Calculated properties

HSE06 on r²SCAN geometries predicts that the extrinsic stacking fault on (0001) in Si (P63/mmc) (repeated every 54 Å) has a theoretical bandgap of the fault-free crystal of 0.970 eV.
PBEsol gives m-phase Hf0.25Zr0.75O2 (P21/c) with a germanium content of 6.25% of all cations (relaxed lattice parameters and positions (zero stress), one Zr23Hf7Ge2O64 SQS, no configurational averaging) (remark: not checked against measurements) an E − E_Pca2_1 of -48.4 meV per formula unit.
r²SCAN-D4//ωB97X-D3(BJ) gives the reaction TaCl4(OCH2CF3)(g) + e⁻ → TaCl3(OCH2CF3)⁺(g) + Cl(g) + 2e⁻ (remark: not checked against measurements) a 0 K thermochemical threshold energy of 10.56 eV.
PBE0-D3(BJ) predicts that the gas-phase reaction Ti(MeCp)Et3 → Ti(MeCp)Et2 + Et has a reactant Ti-C distance to the leaving group of 2.095 angstrom, a Σ(Wiberg-Mayer bond orders) to the leaving ligand of 0.82, a k_rel (relaxed force constant) of the bond undergoing dissociation of 167 N/m, a net Bader charge on the leaving group in the reactant of -0.48 e and a vertical electronic dissociation energy (unrelaxed fragments) of 281 kJ mol⁻¹.
r2SCAN predicts that AuCu3-type YPt3 has an a-axis lattice constant of 4.097 angstrom. When it is measured, a = 4.069 Å (diffraction).
ωB97M-V/C-PCM//B3LYP-D4 gives the splitting of the silicon–hydrogen bond of SiH(GeH3)2–H (a cluster mimicking SiGe) by the OH⁻ anion in water (microsolvated by 3 extra waters, 1 mol/L etchant, associative route) (remark: this method missed its lab check) a G_rel of the reactant complex (RC) at 25 °C, with the infinitely separated reactants set to zero of 41.9 kJ mol⁻¹, a G_rel of the 1st TS (forming Si–O bond, 25 °C, zero at separated reactants) of 44.9 kJ mol⁻¹, a G(first intermediate, adduct) − G(separated reactants) at 25 °C of 13.9 kJ mol⁻¹, a Gibbs free energy change ΔG on going from the separated reactants to the second TS (Si–H scission) at 25 °C of 69.4 kJ mol⁻¹, a G_rel of intermediate 2 after bond scission and attachment of a new group to the center (25 °C, reference: separated reactants) of 60.0 kJ mol⁻¹ and a relative Gibbs energy of the post-reaction complex (25 °C, separated reactants as zero) of -62.8 kJ mol⁻¹.
HSE06 on r²SCAN+rVV10 geometries gives an unsupported 6-cation-layer ZrO2 (001) slab cleaved from the tetragonal P42/nmc phase (Miller indices refer to a 3.6 × 3.6 × 5.2 Å cell, 2 O per 26 Å² cell on each surface replaced by 2 F each) (remark: not checked against measurements; it may have no barrier to the lower form; only metastable; the k-mesh can miss a band edge) a bulk-referenced EA on the higher-vacuum-level side of the slab of 3.82 eV and an electron affinity (EA) based on the bulk conduction band edge, on the side where the vacuum level is lower of 3.79 eV.
PBEsol gives Ru1 Si1 Ta1 (Ima2) (crystal structure from r2SCAN, cell edges c, a, b in order of increasing length) an average Fermi velocity of 2.11 ×10⁵ m/s.
r²SCAN+rVV10 predicts that the reaction [C5H14NSi]* + HfCl4 → Cl* + [C5H14NSi]HfCl3* at a full inhibitor layer of (dimethylamino)trimethylsilane (bound by SiMe3(NMe2) → SiC5H14N* + ½ H2; 0.9 per nm²) on bare NiSi(010) surface, indexed in Pnma with b as the shortest axis (cell footprint 1.13 nm²) (remark: the slab has a lower form) has an atoms-in-molecules (AIM) charge of the reacting Si atom at the transition state of 0.29 e, an atoms-in-molecules (AIM) charge of the reacting N atom at the transition state of -1.49 e, an atoms-in-molecules (AIM) charge of the reacting Hf atom at the transition state of 2.41 e and an atoms-in-molecules (AIM) charge of the reacting Cl atom at the transition state of -0.67 e.
r2SCAN predicts that Hf on Si's site paired with one Si vacancy in HfSi2 (hafnium disilicide) (Cmcm) (remark: not checked against measurements) has a binding energy of the complex (Si vacancy and Hf on Si's site, isolated defects minus complex) of -0.02 eV.
harmonic transition-state theory on RPBE//rev-vdW-DF2 predicts that the reaction SiBr2I* → SiBr2* + I* on Si-terminated tetragonal WSi2(112) has a log10 of the forward rate constant in s⁻¹ at 200 °C of 8.1, a log10 of the forward rate constant in s⁻¹ at 300 °C of 8.8, a log10 of the forward rate constant in s⁻¹ at 400 °C of 9.4 and a log10 of the site-normalized backward rate constant in s⁻¹ at unit coverages, 300 °C of 5.6.
r2SCAN predicts that the C11b WSi2(110) / about 10 Å of melt-quenched TaN / C11b WSi2(110) junction (best of 3 small samples by total energy, bottom/middle/top order, close-packed rows ∥ close-packed rows) (remark: a learned potential made the glass) has a mean Bader charge of the interlayer's N atoms of -1.68 e and a mean Bader charge of the interlayer's Ta atoms of 1.77 e.